Crystal	Space group	Method	Remark	Result	lab value
Th2Se5	Pbcn	hybrid DFT (HSE06)	-	calculated direct band gap 1.54 eV	-
LiCa3OsO6	R-3c	hybrid DFT (HSE06)	-	formation energy per atom -2.3 eV atom⁻¹	-
A15 trimolybdenum silicide	-	r²SCAN+D4	-	lattice constant a 4.873 Å	a = 4.888 Å (A15)
Cs2AgF4	Cmce	BEEF-vdW	-	volume 24 Å³/atom	Cs2AgF4 (I4/mmm): volume = 21.27 Å³/atom (diffraction)
orthorhombic gadolinium orthoferrite	-	revPBE+D3	-	Gd spin moment 6.78 Bohr magnetons; Fe spin moment 3.55 Bohr magnetons	-
Tb3Fe5O12	Ia-3d	r²SCAN+D4	4f moments left out	total magnetic moment per atom 0.2 Bohr magnetons per atom	saturation moment per atom = 0.91 μB (garnet, 0 K)
spinel MnV2O4	-	PBE+D3	D3 may have made this false	volume 11 Å³/atom	volume = 11.04 Å³/atom (diffraction)
tetraindium tritelluride (In4Te3)	Pnnm	PBE0	-	calculated band gap 1.2 eV	band gap = 0.48 eV (In4Se3 type, orthorhombic, direct)
PbTaSe2	P-6m2	vdW-DF3-opt2	-	volume 24 Å³/atom	volume = 23.96 Å³/atom (diffraction)
α-Al2O3	R-3c	revPBE+D3	-	volume 9 Å³/atom	volume = 8.50 Å³/atom (diffraction)
cadmium antimonide (CdSb)	Pbca	revPBE+D3	-	formation energy per atom 0.0 eV atom⁻¹	formation enthalpy = -15.1 kJ/mol (298 K)
lanthanum oxytelluride (La2O2Te)	I4/mmm	r²SCAN+rVV10, corrected for spin-orbit coupling	-	formation energy per atom -3.3 eV atom⁻¹	-
rock-salt silver(I) fluoride	-	hybrid DFT (HSE06)	-	calculated band gap 1.5 eV	band gap = 2.8 eV
zinc-blende BP	F-43m	HSE06+D3	of the electrons alone, at long wavelengths	refraction index 2.89; birefringence 0.000	refractive index = 3.26 (at 514.5 nm, 298 K, Brewster angle)
YbPO4	I41/amd	B3LYP	-	lattice constant a 6.886 Å; lattice constant c 6.021 Å	a = 6.816, c = 5.966 Å (tetragonal)
cubic Laves phase LuFe2	-	r²SCAN+D4	-	formation energy per atom -0.1 eV atom⁻¹	-